- Ga2S2Se in No. 9: HSE06 hybrid DFT formation enthalpy -0.75 eV atom⁻¹
- Y2W2Se9 in No. 2: DFT (PBEsol) (remark: doubtful: the gap is so narrow that the bands may be inverted) me* 1.54 m0
- SrSeO4 in No. 88, -1.5% biaxial strain parallel to (001): DFT (PBEsol) calculated bandgap 3.72 eV
- Cu2SbTe in No. 38: OFR2 D(E) averaged from about 0.2 eV below to about 0.2 eV above EF 0.397 states/eV per atom, average band velocity magnitude at EF 7.447 10⁵ m/s
- In4Bi in P-3m1: r2SCAN meta-GGA lowest ω_opt(Γ) (< 0 if imaginary) 15.06 1/cm
- ordered MgSi0.75Ge0.25N2 in No. 1, +2.4% uniaxial deformation along [010], cell otherwise fixed: DFT (PBEsol) (remark: without LO-TO splitting) ω_max(Γ) 903 1/cm
- SnS2 in No. 227, -3.6% uniaxial deformation along [001], cell otherwise fixed: r2SCAN meta-GGA lowest ω_opt(Γ) (< 0 if imaginary) 60.69 1/cm
- MgPb3O4 in No. 215: GAM calculated lowest direct bandgap 1.509 eV
- PtZn2Al in No. 123: HISS D(E) averaged from about 0.4 eV below to about 0.4 eV above EF 0.207 states/eV per atom
- In2Te5 in No. 12: DFT-LDA me* 0.28 m0
- SrAlGaB2O7 in R3, +3% biaxial strain in the (0001) plane, other dimensions held: DFT (PBEsol) (remark: without LO-TO splitting) ω_max(Γ) 1215 1/cm
- chalcostibite CuSbS2 in Pnma, -2.4% uniaxial strain along [010]: DFT (PBEsol) atomic volume 19.8 A^3/atom; vs experiment: unstrained CuSbS2 (Pnma): volume 20.70 Å³/atom (diffraction)
- Mg2NCl in No. 166: DFT (PBEsol) lowest ω_opt(Γ) (< 0 if imaginary) 92.54 1/cm, directionally averaged lattice thermal conductivity κL at room temperature 10.04 W m⁻¹ K⁻¹, κL (⊥ c, 300 K) 12.49 W m⁻¹ K⁻¹, κph ∥ c at room temperature 5.142 W m⁻¹ K⁻¹, mean phonon thermal conductivity κph at room temperature, excluding phonon-isotope scattering 10.49 W m⁻¹ K⁻¹
- ordered K0.5Na0.5ZnSb in No. 164: DFT (PBEsol) (remark: without LO-TO splitting) ω_max(Γ) 211 1/cm
- ScIn2AlN4 in Amm2, at 4 GPa: HSE06 hybrid DFT calculated lowest direct bandgap 2.470 eV
- ordered AlAs0.8Sb0.2 in No. 160: r2SCAN meta-GGA (remark: doubtful: two programs disagree under PBEsol) unit-cell edge length c 50.11 angstrom
- YCuOSe in No. 129, external pressure of 5 GPa: r2SCAN meta-GGA atomic volume 15.6 A^3/atom
- Cs2SrCaCl6 in Fm-3m: BEEF-vdW lowest ω_opt(Γ) (< 0 if imaginary) -31.66 1/cm
- In2AlP2As in P3m1, -4.5% biaxial strain in the (0001) plane, other dimensions held: r2SCAN meta-GGA mean NN distance 2.405 angstrom, minimum first-shell distance around In 2.464 angstrom, first-shell In bond distance (max.) 2.581 angstrom
- Zr2AlN in No. 12: LDA (VWN) D(E) averaged from about 0.4 eV below to about 0.4 eV above EF 0.381 states/eV per atom
- Ca2CuB in No. 160: HISS+SOC calculated bandgap 0.00 eV
- VCu2 in No. 63: HSE06 hybrid DFT atomic volume 12.3 A^3/atom
- TiRu7 in Fm-3m: MACE-MPA-0 (machine-learned potential) formation enthalpy -0.03 eV atom⁻¹
- SbAsP2 in No. 8: DFT-LDA (remark: doubtful: it relaxed to a cell whose proportions differ from the given one's by over 8%) D(E) averaged from about 0.4 eV below to about 0.4 eV above EF 0.201 states/eV per atom, formation energy referenced to the P-3m1 phases of AsP and SbP 5.665 meV/atom